DFT results

| crystal | space group | case | functional | remark | calculated minimum direct band gap [eV] | measured |
|---|---|---|---|---|---|---|
| alpha-RuP4 | P21/c | (010) surface, 9.3 Å film | GW (G0W0 from r2SCAN) | - | 0.960 | bulk RuP4 (r, CdP4 type, P21/c): band gap = 0.38 eV (powder, 300 to 500 K, thermal gap, twice the resistivity activation energy, resistivity vs temperature) |
| ScInZnSe3 | P21/m | (010) surface, 3.9 Å film | HSEsol | - | 2.782 | - |
| InGa₄P₄As | R3m | (11-20)-oriented surface, 3.9 Å film | PBEsol | - | 1.910 | - |
| PbO₂ | - | thin (110)-oriented layer, about 9 Å thick | optB88-vdW | - | 0.408 | - |
| KBiSeTe | R3m | (11-20) surface, 6.6 Å film | HSE06 | - | 1.622 | - |
| Zn₃S₂Te | P3m1 | (11-20)-oriented surface, 7.9 Å film | HSE06 | - | 2.789 | - |
| Mg2Cd3Te5 | R3m | (11-20) surface, 4.6 Å film | r2SCAN | - | 2.744 | Cd0.6Mg0.4Te (alloy, F-43m): band gap = 2.35 eV (film, 5 K) |
| Pb₄CdS₃Se₂ | I4mm | (100)-oriented surface, 8.4 Å film | PBEsol | - | 1.136 | - |
| MgTl₂SiSe₄ | I-42m | (100)-oriented surface, 11.9 Å film | LAK | - | 1.488 | - |
| CuAsSe₂ | Pna2₁ | (100)-oriented surface, 11.4 Å film | HISS | doubtful: the cell's symmetry or starting geometry may have kept it from a lower structure | 1.311 | - |
| ZnTa₂O₆ | Imm2 | (100)-oriented surface, 8.4 Å film | HISS | - | 5.656 | bulk ZnTa2O6 (Pbcn): band gap = 4.36 eV |
| Ti₂PdS₆ | P-1 | atomically thin sheet, 1 layer | HSE06+D3 | - | 1.396 | - |
| Pb₂CdS₂Se | P1 | (010)-oriented surface, 8.4 Å film | HSE06 | - | 1.855 | - |
| HgPb₂Br₄ | C2/m | - | SOGGA | - | 1.461 | - |
| HgSn3SbP | P21/m | (010) surface, 4.0 Å film | GAM | - | 0.384 | - |
| HgZn2Te3 | Imm2 | (010) surface, 19.7 Å film | LDA | - | 0.663 | - |
| CdHg₂SSe₂ | Cmc2₁ | (100)-oriented surface, 19.2 Å film | PBEsol | - | 0.444 | - |
| Pb₃SeTe₂ | C2/c | (010)-oriented surface, 20.2 Å film | HSE06 | - | 0.945 | - |
| BaSn₂Te₃ | Pmc2₁ | (110)-oriented surface, 8.2 Å film | HSE06 | - | 1.500 | - |
| Ga₂PAs | - | thin (110)-oriented layer, about 10 Å thick, with Sb for the outermost As | HSE06 | - | 1.192 | - |
| HfZrO₄ | I4₁/amd | (110)-oriented surface, 3.6 Å film | HSE12s | - | 5.347 | - |
| Cs₂SnCl₃Br | I4mm | (100)-oriented surface, 13.7 Å film | HISS+SOC | - | 2.725 | - |
| BaHfAs₂ | R-3m | (11-20)-oriented surface, 10.0 Å film | HISS+SOC | doubtful | 0.266 | - |
| Rb₂AgCl₇ | C2/m | (010)-oriented surface, 10.3 Å film | HSE06 | - | 1.673 | - |
| K2CdSnS4 | I-42m | (100) surface, 15.4 Å film | MVS | - | 3.412 | - |
| Sc4GaN5 | Immm | (010) surface, 8.9 Å film | HSE06 | - | 1.653 | - |
| ZrSeHI | R3m | - | LDA | - | 1.785 | - |
| SnGe₂ | I-4m2 | (100)-oriented surface, 8.4 Å film, hydrogen-capped | HSE06 | - | 1.029 | - |
| NaYTl₂Cl₆ | R-3 | (11-20)-oriented surface, 3.8 Å film | HISS | - | 4.512 | - |
| Si₄CGe₃ | I-42m | (100)-oriented surface, 13.1 Å film | HSE12s+SOC | - | 0.394 | - |
| AlPSe₃ | R3 | - | r2SCAN+D3(BJ) | - | 1.308 | - |
| Sr₃SeTe₂ | Immm | - | HSEsol | - | 3.010 | - |